First-principles data

| Formula | Space group | System | Functional | Remark | Result | observed |
|---|---|---|---|---|---|---|
| CdZrF6 | Cmme | on the lattice of PbZrF6 | HSE | - | theoretical lowest direct band-gap energy E_dir 6.376 eV; optical transition energy (median) 12.30 eV | - |
| InGa3PAs2Sb | P1 | - | MVS | - | theoretical lowest direct band-gap energy E_dir 1.436 eV | - |
| PbGeSeO6 | P312 | - | HSE | - | theoretical lowest direct band-gap energy E_dir 3.770 eV | - |
| C2N4O4S3 | C2/c | at 3 GPa | DSH | - | theoretical lowest direct band-gap energy E_dir 3.510 eV | - |
| SnS2 | P42/nmc | - | B3PW91 | - | theoretical lowest direct band-gap energy E_dir 2.063 eV | SnS2 (P-3m1): smallest direct gap 2.88 eV (optical measurement) |
| C₆H₈Cl₂N₂Pd | P2/c | - | r²SCAN | - | theoretical lowest direct band-gap energy E_dir 1.605 eV | - |
| Ba₄Sr₃MgGe₄ | Pm | at the lattice parameters of Ba₄Sr₃MgSi₄ | r²SCAN0 | - | theoretical lowest direct band-gap energy E_dir 1.272 eV | - |
| WMoS₄ | - | 2D sheet | rSCAN | - | theoretical lowest direct band-gap energy E_dir 1.802 eV | - |
| C2N2S3 | Pnma | at 2 GPa | optPBE-vdW | - | theoretical lowest direct band-gap energy E_dir 2.393 eV | - |
| Li₄Pb₂S₅O | Cm | - | RS-DDH+SOC | - | theoretical lowest direct band-gap energy E_dir 1.536 eV | - |
| Al₄As₃Sb | R3m | uniaxial [0001] strain of -1% | HSEsol | - | theoretical lowest direct band-gap energy E_dir 1.461 eV; hole eff. mass (directional harmonic avg.) 0.270 m₀ | - |
| Ba₂HfOS₃ | Immm | - | evGW0@r²SCAN | - | theoretical lowest direct band-gap energy E_dir 3.208 eV | - |
| Sr₄Ga₆O₁₂S | I4̄3m | biaxially strained by +2.25% in the (001) plane | HSE | - | theoretical lowest direct band-gap energy E_dir 3.650 eV | - |
| C₁₂H₁₄N₄O₆Hg | P1̄ | - | r²SCAN | - | theoretical lowest direct band-gap energy E_dir 2.538 eV | - |
| InGa₄AlP₆ | Pmm2 | - | rSCAN | - | theoretical lowest direct band-gap energy E_dir 1.847 eV | - |
| MgPb₃TeS₂Se | P1 | 0.5 GPa | HSE | - | theoretical lowest direct band-gap energy E_dir 1.648 eV; hole eff. mass (directional harmonic avg.) 0.272 m₀ | - |
| Ti3Se4Te2 | P-6m2 | - | mTASK | doubtful: the gap is so narrow that the bands may be crossed or inverted | theoretical lowest direct band-gap energy E_dir 0.370 eV | - |
| GeF₄ | I4̄3m | - | M06-2X | - | theoretical lowest direct band-gap energy E_dir 12.59 eV | - |
| InGa₅AsSb₅ | P3m1 | uniaxial [0001] strain of +1.2% | r²SCAN | - | theoretical lowest direct band-gap energy E_dir 0.162 eV | - |
| Sn4H8N2S2 | C2/c | - | M06-SX | - | theoretical lowest direct band-gap energy E_dir 3.113 eV | - |
| LiZrCoSi | F4̄3m | at the lattice parameters of LiZrIrSi | r²SCAN | - | theoretical lowest direct band-gap energy E_dir 1.741 eV | - |
| Cs₂ZnS₂ | Ibam | at the lattice parameters of Rb₂ZnS₂ | HSE | - | theoretical lowest direct band-gap energy E_dir 4.054 eV | - |
| tetragonal HfO₂ | - | shear strain of +3% between the [001] and [110] directions | DFT-LDA | - | theoretical lowest direct band-gap energy E_dir 4.584 eV | unstrained HfO2 (phase not stated): smallest direct gap 5.9 eV |
| Sr₃GeH₂ | Cmcm | at the lattice parameters of Sr₃PbH₂ | r²SCAN | - | theoretical lowest direct band-gap energy E_dir 0.400 eV | - |
| Zn3Al2S5Se | R3 | - | revPBE0 | - | theoretical lowest direct band-gap energy E_dir 4.213 eV; optical transition energy (median) 8.238 eV | - |
| BaMgAg₂As₂O₈ | P3̄ | at the lattice parameters of BaMgAg₂V₂O₈ | HSE | - | theoretical lowest direct band-gap energy E_dir 4.024 eV | - |
| Pb₃CdS₄ | R3̄m | - | GGA-PBEsol | - | theoretical lowest direct band-gap energy E_dir 0.504 eV | - |
| A-type Y2O3 | P-3m1 | - | DFT-LDA | - | theoretical lowest direct band-gap energy E_dir 4.454 eV | Y2O3 (Ia-3): band gap 5.8 eV |
| Hg5Se4Te | R3m | - | PBEsol0 | doubtful: the k-mesh, or the interpolation on it, may be too coarse | theoretical lowest direct band-gap energy E_dir 0.258 eV | - |
| C₅Cl₃MnO₅Sn | P2₁/c | +2% biaxial strain parallel to (001), zero out-of-plane strain | HSE | - | theoretical lowest direct band-gap energy E_dir 4.677 eV | - |
| CdZrSi2O7 | C2 | - | QSGW | - | theoretical lowest direct band-gap energy E_dir 7.357 eV; optical transition energy (median) 14.16 eV | - |
| ZrSe₂O₆ | P3̄m1 | biaxially strained by +3% in the (0001) plane | DSH | - | theoretical lowest direct band-gap energy E_dir 6.716 eV | - |